Computed values

GW (G0W0 from r²SCAN) run on thortveitite-type In₂Ge₂O₇, Co(Ge), 1 out of 8 finished: calculated widest band gap in the vicinity of the Fermi level = 3.345 eV, calculated electronic gap between occupied and empty levels = 3.345 eV [experimental value: undoped In2Ge2O7 (C2/m): band gap = 4.43 eV]
DSH run on Mg₂In₃GaO₈ (R3̄m, rhombohedral), neutral Ga(In), 56 atoms per supercell finished: calculated widest band gap in the vicinity of the Fermi level = 5.060 eV, calculated electronic gap between occupied and empty levels = 5.060 eV
TASK run on In₂SiS₃ (P1̄, triclinic), neutral S(In) (1-fold site), 36 atoms per supercell finished: calculated widest band gap in the vicinity of the Fermi level = 1.881 eV, calculated electronic gap between occupied and empty levels = 0.000 eV
HISS run on Ga₃Al₃P₅As (P2, monoclinic), neutral As(P) (site 3 of 3), 24 atoms per supercell finished: calculated widest band gap in the vicinity of the Fermi level = 2.353 eV, calculated electronic gap between occupied and empty levels = 2.353 eV
HSE06@PBE run on Cd₆S₅Se (Cm, monoclinic) finished: calculated widest band gap in the vicinity of the Fermi level = 1.833 eV, calculated electronic gap between occupied and empty levels = 1.833 eV
r²SCAN+rVV10 run on VP₂O₇ (P1, triclinic), Cl(O) (site 2 of 4), 1 out of 28 (remark: doubtful) finished: calculated widest band gap in the vicinity of the Fermi level = 1.754 eV
DD-RSH-CAM run on Ag₂TeS₃ (Cc, monoclinic) (remark: doubtful: the step to a band edge, which was taken from another method's bands, may not hold here) finished: calculated widest band gap in the vicinity of the Fermi level = 2.798 eV, calculated electronic gap between occupied and empty levels = 2.798 eV
HISS run on Ba2P7I (P21/m), S substituting for P (site 5 of 5), 1 in 28 finished: calculated widest band gap in the vicinity of the Fermi level = 1.257 eV, calculated electronic gap between occupied and empty levels = 1.257 eV, total spin moment per cell = 1 μB, largest atomic spin magnetic moment = 0.222 μB
MS-PBEl run on Fr₂PtTe₂ (Immm, orthorhombic), neutral V(Pt), 35 atoms per supercell finished: calculated widest band gap in the vicinity of the Fermi level = 0.606 eV, calculated electronic gap between occupied and empty levels = 0.164 eV
HSE06 hybrid DFT run on Ba₂WO₅ (Pnma, orthorhombic), Au(W), 1 out of 4 finished: calculated widest band gap in the vicinity of the Fermi level = 2.439 eV, calculated electronic gap between occupied and empty levels = 0.020 eV, total spin moment per cell = 1 μB, largest atomic spin magnetic moment = 0.409 μB [experimental value: undoped Ba2WO5 (Pnma): band gap = 3.9 eV (powder, UV-vis diffuse reflectance)]
HSE06 hybrid DFT run on V2FeNiSn2 (I-42d), neutral Ni vacancy, 24-atom cell finished: calculated widest band gap in the vicinity of the Fermi level = 0.500 eV, calculated electronic gap between occupied and empty levels = 0.500 eV
HSE06 hybrid DFT run on NiTaO₄ (I4₁md, tetragonal), neutral Hᵢ, 36 atoms per supercell finished: calculated widest band gap in the vicinity of the Fermi level = 0.943 eV, total spin moment per cell = 7 μB, largest atomic spin magnetic moment = 1.583 μB
r²SCAN+D3(BJ) run on Ga₂AsSb (P1, triclinic) finished: calculated widest band gap in the vicinity of the Fermi level = 0.507 eV, calculated electronic gap between occupied and empty levels = 0.507 eV [experimental value: GaAs0.5Sb0.5 (alloy, F-43m): band gap = 0.81 eV]
HSE06 hybrid DFT run on AlB₂N₃ (Pm, monoclinic) finished: calculated widest band gap in the vicinity of the Fermi level = 4.536 eV, calculated electronic gap between occupied and empty levels = 4.536 eV
r²SCANh run on SrCaTi₂O₆ (Pmc2₁, orthorhombic) finished: calculated widest band gap in the vicinity of the Fermi level = 3.595 eV, calculated electronic gap between occupied and empty levels = 3.595 eV
BEEF-vdW run on cubic double perovskite Sr₂AlNbO₆, Bi(Nb), 1 out of 4 finished: calculated widest band gap in the vicinity of the Fermi level = 1.913 eV, calculated electronic gap between occupied and empty levels = 1.913 eV
GAM run on Cr₂Si₂O₇ (C2/m, monoclinic), Ni(Cr), 1 out of 6 (remark: not the ground state) finished: calculated widest band gap in the vicinity of the Fermi level = 0.724 eV, calculated electronic gap between occupied and empty levels = 0.000 eV
HSEsol run on Cd₃ZnS₃Te (P3m1, trigonal), neutral Zn(Te), 32 atoms per supercell finished: calculated widest band gap in the vicinity of the Fermi level = 0.441 eV, calculated electronic gap between occupied and empty levels = 0.441 eV
HSE06 hybrid DFT run on ferroelectric LiNbO₃, Sc(Li), 1 out of 8 finished: calculated widest band gap in the vicinity of the Fermi level = 4.412 eV, calculated electronic gap between occupied and empty levels = 0.000 eV [experimental value: undoped LiNbO3 (trigonal, R3c): band gap = 4.0 eV]
DFT (PBEsol) run on PbCd₂STe₂ (P3m1, trigonal) finished: calculated widest band gap in the vicinity of the Fermi level = 0.705 eV, calculated electronic gap between occupied and empty levels = 0.705 eV
r2SCAN meta-GGA run on Ba2ZnReO6 (Fm-3m), La substituting for Ba, 1 in 8 finished: calculated widest band gap in the vicinity of the Fermi level = 1.907 eV, calculated electronic gap between occupied and empty levels = 0.000 eV
TPSS run on chalcopyrite AgGaS₂ finished: calculated widest band gap in the vicinity of the Fermi level = 1.236 eV, calculated electronic gap between occupied and empty levels = 1.236 eV [experimental value: band gap = 2.7 eV]
HSE06 hybrid DFT run on NaLi₂BiBr₆ (R3, rhombohedral) finished: calculated widest band gap in the vicinity of the Fermi level = 4.191 eV, calculated electronic gap between occupied and empty levels = 4.191 eV
DFT (PBEsol) run on InGaAl₃P₅ (Cm, monoclinic), neutral V(P) (site 4 of 5), 30 atoms per supercell (remark: doubtful: the moment doesn't fit the electron count, so bands are partly filled on this k-mesh) finished: calculated widest band gap in the vicinity of the Fermi level = 0.313 eV, calculated electronic gap between occupied and empty levels = 0.000 eV